Crystal, Space group, System, Functional, Average volume per atom [Å³/atom], experiment
C2ZnN2S2, P2_1/c, -, r²SCAN+D3(BJ), 18, -
ZrSiC2, P3m1, under 10 GPa pressure, revTPSS, 13, -
InSn3, I4/mmm, -, MS1, 26, -
SrVF6, R-3m, -, r2SCAN, 13, -
GeSi3, Cmcm, -, Tersoff (force field), 21, -
MgIn2SeS3, P1, -, r2SCAN, 26, -
Li2AuI, Fm-3m, -, rSCAN, 22, -
Au3SF2, Immm, -, r²SCAN-L, 17, -
K3NaN4F2, Cm, -, HSEsol, 16, -
ordered Cd0.5Zn0.5Se, Cm, -, PET-OMAD-S (machine-learned potential), 25, -
CuAu-ordered CuGaS2, P-4m2, -, PET-OMAD-S+D3(BJ) (machine-learned potential), 18, CuGaS2 (I-42d): volume 18.75 Å³/atom (diffraction)
Na3AuSe2, R-3c, -, PBEsol+D3(BJ), 24, -
PtAsS, Pmn2_1, -, SevenNet-l3i5 (machine-learned potential), 19, -
LaY3In4O12, Pm, -, r2SCAN, 13, -
Ga4NPAs2, P-4m2, -, r2SCAN, 19, -
TiIrRhPb, I-4m2, -, r2SCAN, 16, -
Ba6HfO8, Fm-3m, -, PET-MAD-S 1.6 (machine-learned potential), 21, -
HfTa2, P6/mmm, -, PBEsol, 19, -
MgCuZn, Pm, -, vdW-DF2, 17, -
Pt2AgAu, P2/m, -, PBEsol, 16, -
LiCd2InSe4, I-42m, -, AM05, 27, -
MoP4, C2/c, -, r2SCAN, 16, -
Ti2ZnN MAX phase, -, uniaxial strain ∥ [1-100]: -2.4%, r²SCAN+rVV10, 13, -
AlTe, Fm-3m, -, LAK, 26, -
In3AlAs4, R3m, +2.4% uniaxial strain along [11-20], PET-OMat-S+D3(BJ) (machine-learned potential), 27, -
MgCd3Te3Se, Pm, -, PBEsol, 32, -
MgZnSSe, P6_3mc, under 4 GPa pressure, PBEsol, 21, -
wurtzite BeS, P6_3mc, -, PBEsol, 14, -
VGe2, I4/mmm, -, SOGGA11, 15, -
SiGe, P3m1, -, LDA, 21, -
HfScB4, P6/mmm, "superlattice, 1/1 stacking", PBEsol+SOC, 10, -
NaCl-type AlP, -, -, HISS, 16, -